With DFT-PBE, we obtain for orthorhombic ZnGeN$_{2}$ a volume per atom of 12 Å³/atom. Measurements on it find a volume of 11.40 Å³/atom (diffraction). Calculations on an isolated sheet of β-V$_{2}$O$_{5}$ [P2$_{1}$/m] (1 layer) with optB88-vdW (remark: doubtful) yield a directional harmonic mean hole mass ⟨1/m$_{h}$*⟩⁻¹ of 4.219 m0. With optB86b-vdW, we obtain for an isolated sheet of Sc$_{2}$Se$_{2}$Te [R$\bar{3}$m] (3 layers) a conduction band minimum below the vacuum level of 4.8 eV. Calculations on Cd$_{2}$HfSiO$_{6}$ [Cm] with HSE06@PBE yield a computed band gap of 3.6 eV. With DFT-PBE, we obtain for ordered BiSbSe$_{0.5}$S$_{0.5}$Te$_2$ [Cm] (remark: doubtful: it includes the strain energy of another functional's geometry) an energy relative to the composition-weighted average of BiSbSeTe$_{2}$ and BiSbSTe$_{2}$ in their Cm forms of -0.622 meV/atom. Calculations on the (010) surface of TiNbGe2 [Cmmm] (7.0 Å film) with DFT-PBE yield a work function of 4.1 eV. With HSE06@PBE, we obtain for the (10$\bar{1}$0) facet of wurtzite InP [P6$_{3}$mc] (7.3 Å film) an ionization potential (IP) of 5.6 eV. In experiments on InP (F-43m), the ionisation energy is 5.85 eV. Calculations on a Ba substitutional on Cs in CsHg$_{2}$ [Fd$\bar{3}$m] (1 in 8) with DFT-PBE (remark: doubtful) yield a DOS within ~0.4 eV of E$_{F}$ of 0.728 states/eV per atom. With DFT-PBEsol, we obtain for the (001) facet of B27 TiSi (9.9 Å film) a work function of 4.1 eV. With EAM (force field), we obtain for TiW$_{6}$ [Fmmm] a volume per atom of 16 Å³/atom. With DFT-PBE, we obtain for the (110) facet of TiRuO$_{4}$ [I4$_{1}$md] (9.3 Å film) a DOS within ~0.2 eV of E$_{F}$ of 0.598 states/eV per atom. With DFT-PBEsol, we obtain for a gallium substitutional on titanium (site 1 of 2) in Mn1 Ni1 O6 Ti2 [R3, no. 146] (1 out of 8) (remark: not the ground state) a total spin magnetic moment of the cell of 26.92 Bohr magnetons and a largest on-site spin moment of 4.186 Bohr magnetons.